Computed values

Formula & Symmetry & System & Theory & Remark & Result & observed \\
\hline
MgIn2N2 & R-3m & (11-20) surface, 6.7 Å film & DFT-PBE & - & γ_surf 0.99 J/m2 & - \\
perovskite GdScO₃ & - & - & DFT-r2SCAN & - & largest on-site spin moment 6.854 μ_B & - \\
HfTaNbC3 & Imm2 & (010) surface, 9.0 Å film & rev-vdW-DF2 & doubtful: it includes the strain energy of another functional's geometry & γ_surf 1.90 J/m2 & - \\
Cd4SeTe3 & Cm & (010) surface, 9.2 Å film & DFT-PBEsol & doubtful: it includes the strain energy of another functional's geometry & γ_surf 0.30 J/m2 & - \\
TaNbB₂ & #38 & - & DFT-PBEsol & - & lattice constant a 3.148 Å; cell parameter along the b axis 3.269 Å; unit cell dimension c 8.665 Å; ρ_calc 11.00 g/cm^3; mean distance to the closest neighbouring atom 2.135 Å; minimum distance between any two atoms 1.882 Å & - \\
Cd₂TeS & #123 & - & DFT-r2SCAN & - & ρ_calc 6.530 g/cm^3; mean distance to the closest neighbouring atom 2.893 Å; mean nearest-neighbour (NN) distance of tellurium for a coordination number of 6 2.902 Å; mean nearest-neighbour (NN) distance of sulfur for a coordination number of 6 2.902 Å & - \\
K2SnTe3 & Cmce & (001) surface, 4.4 Å film & AM05 & - & EA 3.72 eV & - \\
TiMoTe₄ & #12 & free-standing 2D crystal, layer count 2 & rev-vdW-DF2 & - & energy of cleavage 0.41 J/m2 & - \\
Pb₂SO & - & free-standing 2D crystal & DFT-PBE & - & reciprocal of the direction-averaged inverse hole effective mass 0.461 m_0 & - \\
PdNi₃ & #123 & Pd-site Ag (Ag_Pd), doped with 12.5% silver & DFT-PBE & - & N(E) within ~0.4 eV of E_F 1.519 states/eV per atom; total magnetization of the cell 17.54 μ_B; largest on-site spin moment 0.734 μ_B & - \\
RbNaH₂O₂ & #6 & - & DFT-r2SCAN & - & computed maximum bandgap in the neighbourhood of the Fermi energy 3.016 eV; computed energy gap between occupied and unoccupied states 3.016 eV & - \\
TiCoCu₂ & #47 & - & MACE-MPA-0 (machine-learned potential) & - & compression modulus 133 GPa & - \\
BiSbS3 & - & sheet & PBEsol+D3(BJ) & - & VBM depth below vacuum 5.98 eV & - \\
HfTiSi₂(010) slab & #11 & slab thickness = 3.7 Å & DFT-PBEsol & - & γ_surf 2.15 J/m2 & - \\
HfNbCN(112̄0) slab & #160 & slab thickness = 6.4 Å & DFT-PBE & - & work function φ 3.62 eV & - \\
GaAl₂AsSb₂(112̄0) slab & #156 & slab thickness = 4.3 Å & DFT-PBE & - & mean distance to the closest neighbouring atom 2.536 Å; film thickness measured between the outermost atomic centers 2.916 Å; minimum distance between any two atoms 2.421 Å & - \\
cotunnite-type ZrO₂ & - & - & DFT-PBEsol & - & volume 9.9 Å³ per atom & ZrO2 (P21/c): volume = 11.74 Å³/atom (diffraction) \\
fcc Ir & Fm-3m & neutral N interstitial, 27-atom cell, from the pure elements & MACE-MPA-0 (machine-learned potential) & - & ΔE_f 3.21 eV & - \\
B1 NbC(110) slab & - & slab thickness = 12.6 Å & DFT-PBE & doubtful: it includes the strain energy of another functional's geometry & γ_surf 3.09 J/m2 & NbC (Fm-3m): mean surface energy = 2.35 J/m² \\
SrSnP & #129 & - & DFT-r2SCAN & doubtful: the average over energy may be far from the value at the Fermi level itself, and can even change the other way & N(E) within ~0.4 eV of E_F 0.244 states/eV per atom & - \\
CsTlClI & P4mm & neutral I vacancy, 32-atom cell & DFT-PBEsol & - & mean outward displacement of first-shell atoms from the defect site -0.105 Å; maximum atomic displacement in the host lattice 0.137 Å & - \\
Nb₂WMoS₈ & #25 & Nb-site Ta (Ta_Nb) (site 1 of 2), substituted fraction x = 1/8 & r²SCAN+D3(BJ) & - & lattice constant a 3.259 Å; cell parameter along the b axis 12.18 Å; unit cell dimension c 5.649 Å; average distance from the dopant site to its 6 nearest neighbors 2.443 Å; relative change in mean atomic volume 0.008 % & - \\
diamond cubic Si(111) slab & - & 15.8 Å layer with hydrogen surface passivation & DFT-PBEsol & doubtful: it includes the strain energy of another functional's geometry & surface energy referenced to the bulk and molecular H₂ 0.148 J/m2 & - \\
Sn₃Ge₅ & #38 & - & r²SCAN+rVV10 & - & N(E) within ~0.4 eV of E_F 0.094 states/eV per atom & - \\